DFT-r2SCAN gives Ge2Nb9S6 (space group P-62m, #189) a magnetic moment per atom of 0.0 μB per atom.
DFT-HSE06 predicts that GeSi2O6 (space group C2, #5) has an average volume per atom of 13 Å3/atom.
DFT-r2SCAN gives CuBe2ScO4 (space group P-3m1, #164) a magnetic moment per atom of 0.0 μB per atom.
DFT-r2SCAN gives Cs3Lu2Cl9 (space group R-3c) an average volume per atom of 32 Å3/atom.
DFT-r2SCAN predicts that NiZn3 (space group I4/mmm, #139) has an average volume per atom of 13 Å3/atom.
DFT-r2SCAN predicts that Na2Si2O5 (space group P2/c, #13) has a K0 of 55 GPa.
DFT-r2SCAN predicts that LiLaNd3AlO8 (space group Amm2, #38) has a density ρ of 7.00 g/cm³ and an energy above the lowest-energy combination of other phases of 9 meV per atom.
the study of doping limits (r2SCAN, against HSE06's band edges) predicts that skutterudite Co2Ge3S3 has an EF − EV at the p-type doping limit of -0.98 eV and an upper limit of the Fermi level under n-type doping, measured down from the CBM of 0.19 eV.
r2SCAN+rVV10 gives CsHfReN4 (space group P63, #173) a density ρ of 6.21 g/cm³ and an energy of cohesion of 5.76 eV atom⁻¹.
DFT-HSE06 gives ZnGe2O5 (space group P21/c, #14) a calculated energy gap of 3.1 eV.
DFT-r2SCAN predicts that CsThIr4Ge4 (space group P4mm) has a magnetic moment per atom of 0.0 μB per atom.
the study of a defect (r2SCAN, against HSE06's band edges) gives an O substitutional on N in In2GaN3 (space group Cm, #8) an energy of formation of the defect with the Fermi energy at the gap centre, in the growth limit that favours it of -0.70 eV.
DFT-r2SCAN gives ScSnSbO6 (space group P42nm, #102) a K0 of 202 GPa.
DFT-r2SCAN predicts that Be2AsBr (space group I-42d, #122) has a magnetic moment per atom of 0.0 μB per atom.
DFT-r2SCAN predicts that Zr2GeO6 (space group I41/a, #88) has a magnetic moment per atom of 0.0 μB per atom.
As measured, BaCl2 (Pnma) has a volume of 29.24 Å³/atom (diffraction). r2SCAN+rVV10 gives orthorhombic BaCl2 (space group Pnma) an average volume per atom of 29 Å3/atom.